tetragonal Sr$_2$Zn$_2$BiSbF$_2$ (P4mm), keeping the Ba$_2$Zn$_2$BiSbF$_2$ lattice
functional: HSE06 hybrid DFT
remark: without LO-TO splitting
highest Γ-point phonon frequency: 218 1/cm

orthorhombic Pt$_{10}$CuNi (Imm2)
functional: r2SCAN meta-GGA
remark: doubtful
enthalpy of formation: 0.01 eV per atom

trigonal ScYN$_2$ (P$\bar{3}$m1)
functional: GW (G0W0 from HSE06)
computed lowest direct band-gap energy E$_{dir}$: 1.655 eV

orthorhombic Zn$_4$SSe$_2$Te (Pmm2)
functional: PBEsol+U
CBM effective mass: 0.13 m_e

hexagonal RuPd$_5$ (P$\bar{6}$2m)
functional: r2SCAN meta-GGA
remark: doubtful: two programs disagree under PBEsol
near-Fermi-level density of states (DOS, window half-width ≈ 0.2 eV): 1.841 states/eV per atom

rhombohedral Ca$_2$PCl (R$\bar{3}$m)
functional: DFT (PBEsol)
density: 2.470 g/cm3
mean distance to the closest neighbouring atom: 2.852 angstrom
cell parameter a: 4.135 angstrom
c-axis lattice parameter: 19.97 angstrom
average distance from the Cl site to its 6 nearest neighbors: 3.043 angstrom

Sn3HfO8 (P-4m2), at 2.5 GPa
functional: HSE06 hybrid DFT
cell parameter a: 3.957 angstrom
c-axis lattice parameter: 10.35 angstrom
density: 6.789 g/cm3
mean distance to the closest neighbouring atom: 2.040 angstrom
average distance from the Hf site to its 6 nearest neighbors: 2.079 angstrom

trigonal BaBeSbH (P3m1)
functional: DFT (PBEsol)
CBM effective mass: 0.96 m_e

rhombohedral In$_2$Ga$_2$AlAs$_5$ (R3m), keeping the In$_2$Ga$_2$AlP$_5$ lattice
functional: DFT (PBEsol)
computed band gap: 0.40 eV

rhombohedral CdPbF$_6$ (R$\bar{3}$), (0001) in-plane biaxial strain of +3%
functional: DFT (PBEsol)
volume: 16.9 Å^3/atom

RaPbSO6 (P312)
functional: DFT (PBEsol)
remark: doubtful
reciprocal of the direction-averaged inverse hole effective mass: 4.832 m_e

orthorhombic tellurium dioxide (Fdd2)
functional: HSE06 hybrid DFT
computed lowest direct band-gap energy E$_{dir}$: 5.271 eV
measured: TeO2 (alpha-TeO2 (paratellurite), P41212): smallest direct gap = 3.79 eV (powder, diffuse reflectance spectroscopy)

monoclinic Ca$_2$HfSnO$_6$ (C2/m)
functional: r2SCAN+rVV10
computed lowest direct band-gap energy E$_{dir}$: 4.884 eV

Li3MoO3F3 (R3)
functional: r2SCAN meta-GGA
lowest zone-centre optic mode frequency (negative when imaginary): 162.4 1/cm
mean clamped-ion dielectric constant: 2.846
static refractive index n(0) averaged over directions: 1.687
refractive index difference n$_e$ − n$_o$: -0.135

MgCdHg2Se4 (P3m1)
functional: PET-OMAD-S+D3(BJ) (machine-learned potential)
K$_0$: 53 GPa

tetragonal VPd$_2$Au (P4/mmm), under uniaxial strain of -1.5% in the [100] direction
functional: TM
volume: 14.8 Å^3/atom

monoclinic HfTiNi$_2$Si$_8$ (P2/m)
functional: DFT (PBEsol)
near-Fermi-level density of states (DOS, window half-width ≈ 0.4 eV): 0.365 states/eV per atom
arithmetic mean of the Voigt and Reuss shear moduli: 76.69 GPa
VRH Young's modulus: 195.1 GPa
max. Γ phonon freq. (computed cell): 448.9 1/cm
energy relative to the composition-weighted average of TiNiSi$_4$ and HfNiSi$_4$ in their R$\bar{3}$m forms: 6.339 meV/atom
polycrystalline Poisson's ratio ν (Hill average): 0.272

tetragonal bismuth oxytelluride (I4/mmm), under uniaxial strain of +2% in the [001] direction
functional: r2SCAN meta-GGA
lowest zone-centre optic mode frequency (negative when imaginary): 19.71 1/cm

2H-silicon
functional: PET-MAD-S 1.6 (machine-learned potential)
volume: 20.2 Å^3/atom
measured: Si (Fd-3m): volume = 20.02 Å³/atom (diffraction)

TiNi2 (Fd-3m)
functional: DFT-LDA
volume: 11.7 Å^3/atom

rhombohedral Na$_2$HgSnCl$_6$ (R3)
functional: PET-MAD-S 1.6 (machine-learned potential)
arithmetic mean of the Voigt and Reuss shear moduli: 7.24 GPa
VRH Young's modulus: 19.96 GPa
elastic modulus C$_{11}$: 37.34 GPa
elastic modulus C$_{12}$: 23.28 GPa
elastic modulus C$_{13}$: 22.24 GPa
elastic modulus C$_{33}$: 36.03 GPa

Zn2MnI6 (P-31m)
functional: PBEsol+DMFT
maximum long-time d-shell magnetic moment in the paramagnetic phase: 4.857 Bohr magnetons
largest instantaneous d-shell magnetic moment: 4.871 Bohr magnetons

cubic MgYAu$_2$ (Fm$\bar{3}$m)
functional: r2SCAN meta-GGA
volume: 20.5 Å^3/atom

hexagonal RbScO$_2$ (P6$_3$/mmc), +2% axial strain along [1$\bar{1}$00] at fixed cross-section
functional: PET-OMAD-S (machine-learned potential)
lowest zone-centre optic mode frequency (negative when imaginary): 65.20 1/cm